Computed values

At the DFT-PBEsol level, LiFe2IO6 [R3] shows an elastic constant C33 of 118.4 GPa, an elastic constant C44 of 21.40 GPa, a largest spin moment on one atom of 3.523 μB, a Poisson's ratio (Hill average) of 0.369, a longitudinal speed of sound in a polycrystal of 4.693 km/s and a transverse speed of sound in a polycrystal of 2.138 km/s.

At the MACE-MPA-0 (machine-learned potential) level, TaRuRhNi [Pmmm] shows a shear modulus (Hill average) of 132.9 GPa, a Young's modulus (Hill average) of 343.2 GPa, a Poisson's ratio (Hill average) of 0.291, a longitudinal speed of sound in a polycrystal of 5.873 km/s, a transverse speed of sound in a polycrystal of 3.188 km/s and an elastic Debye temperature of 438.5 K.

At the DFT (LDA) level, MgY2F8 [C2/m] shows a formation energy of -4.2 eV per atom.

According to vdW-DF-cx, GaAlNAs [Pmn21] has a formation energy of -0.7 eV per atom.

At the DFT-r2SCAN level, PtIr2CuAl4 [P4mm] shows a resistivity at 300 K of 17 μΩ cm.

According to DFT-HSE06, Hf5BN4 [I4/m] (at 6 GPa) has a calculated band gap of 0.0 eV.

At the DFT-PBEsol level, AuCa [Cmcm] shows a calculated band gap of 0.0 eV.

At the DFT-r2SCAN level, ZrIr2Cu [P4/mmm] shows a resistivity at 300 K of 23 μΩ cm.

At the DFT-PBEsol level, Ag4S3O3 [P1] (-1% (100) biaxial strain) shows a volume of 16 Å³ per atom.

At the PET-MAD-S 1.6 (machine-learned potential) level, KRb3H4Po4 [Imm2] shows a lowest optical phonon at the zone centre (negative if imaginary) of 27.30 cm⁻¹.

At the DFT-HSE06 level, V2Ru3Zn [P4/mmm] (uniaxially strained by -2.4% along [001], zero transverse strain) shows a calculated band gap of 0.0 eV.

At the PET-OMat-S (machine-learned potential) level, Lu2RuNi3 [R-3m] (-1.2% biaxial strain in the (10-10) plane) (remark: without LO-TO splitting) shows a highest zone-center phonon frequency of 286 cm⁻¹.

According to DFT-PBEsol, Rh3Zn2In [P4/mmm] has an elastic constant C33 of 275.2 GPa, an elastic constant C44 of 107.7 GPa, a Drude plasma energy (mean over directions) of 5.736 eV, a Drude plasma energy (in the basal plane) of 5.983 eV, a Drude plasma energy (along c) of 5.207 eV and a resistivity times mean free path, ρλ (mean over directions) of 10.79 10⁻¹⁶ Ω m².

According to BEEF-vdW, AlB2-type ScZn2 has a volume of 18 Å³ per atom.

According to PET-OMat-S (machine-learned potential), PtIr2Cu [P4/mmm] has a formation energy of 0.2 eV per atom.

At the MACE-MPA-0 (machine-learned potential) level, MgAg6Al [P-6m2] shows a bulk modulus of 77 GPa.

According to BEEF-vdW, MoVS2Se2 [P3m1] (remark: without LO-TO splitting) has a highest zone-center phonon frequency of 418 cm⁻¹.

At the DFT-PBEsol level, CaZn2P2 [P-3m1] (+3% biaxial strain in the (0001) plane) shows a lowest optical phonon at the zone centre (negative if imaginary) of 83.93 cm⁻¹, a mean lattice thermal conductivity at 300 K of 5.050 W/(m K), a lattice thermal conductivity across the c axis at 300 K of 5.575 W/(m K), a lattice thermal conductivity along the c axis at 300 K of 3.998 W/(m K) and a mean lattice thermal conductivity at 300 K with a single isotope of each element of 5.187 W/(m K). Experiment gives unstrained CaZn2P2 (P-3m1) a thermal conductivity of 3.3 W/(m K) (295 K, experimental lattice thermal conductivity).

According to r2SCAN+D3(BJ), Ra2MgCaSe4 [P2/m] has a lowest optical phonon at the zone centre (negative if imaginary) of 44.18 cm⁻¹, a mean electronic relative permittivity of 5.347 and a long-wavelength refractive index (mean over directions) of 2.312.

At the DFT (LDA) level, Fe8Co2SnGe [I4/mmm] shows a density of states within about 0.4 eV of the Fermi level of 1.062 states/eV per atom, a spin polarisation near the Fermi level of -32.91 % and a largest spin moment on one atom of 2.605 μB.

According to DFT-PBEsol, Ti6O [P-31m] (under biaxial strain of +2% in the (11-20) plane, other dimensions fixed) (remark: without LO-TO splitting) has a highest zone-center phonon frequency of 495 cm⁻¹.

According to DFT-HSE06, CaLaNi2Si4 [Amm2] (P = 6 GPa) (remark: without LO-TO splitting) has a highest zone-center phonon frequency of 423 cm⁻¹.

At the DFT-r2SCAN level, K2HgSiSe4 [I-42m] (uniaxial strain ∥ [001]: +1.2%) shows a lowest optical phonon at the zone centre (negative if imaginary) of 33.85 cm⁻¹, a mean electronic relative permittivity of 5.199, a long-wavelength refractive index (mean over directions) of 2.280 and a birefringence (extraordinary less ordinary index) of 0.464.

According to DFT-PBEsol, Y2CSe [P63/mmc] (remark: without LO-TO splitting) has a highest zone-center phonon frequency of 519 cm⁻¹.

According to DFT-PBEsol, Ti2WAl [P4/mmm] has a volume of 16 Å³ per atom.

According to rSCAN, Ga3Al3Sb5As [P3m1] has a mean electron effective mass of 0.14 electron masses.

At the GW (G0W0 from HSE06) level, Sc2InN3 [I4/mmm] (+2.25% biaxial strain in the (001) plane) shows a calculated band gap of 1.7 eV.

According to DFT-PBEsol, chalcopyrite zinc germanium arsenide [I-42d] (P = 2 GPa) (remark: without LO-TO splitting) has a highest zone-center phonon frequency of 277 cm⁻¹. In experiments on ZnGeAs2 (I-42d) at ambient pressure, the highest zone-centre phonon is 276 cm⁻¹ (room-temperature micro-Raman).

At the MACE-MPA-0 (machine-learned potential) level, MgGa2HfO6 [R3] (uniaxial strain ∥ [11-20]: +2.4%) shows a volume of 11 Å³ per atom.

At the DFT (LDA) level, TiTaGaC [P-3m1] shows a density of states within about 0.2 eV of the Fermi level of 0.288 states/eV per atom.

At the rigid-ion Morse (force field) level, orthorhombic barium germanate shows a volume of 18 Å³ per atom.

According to HSE12, ScSbO4 [P21/c] has a calculated smallest direct gap of 4.529 eV.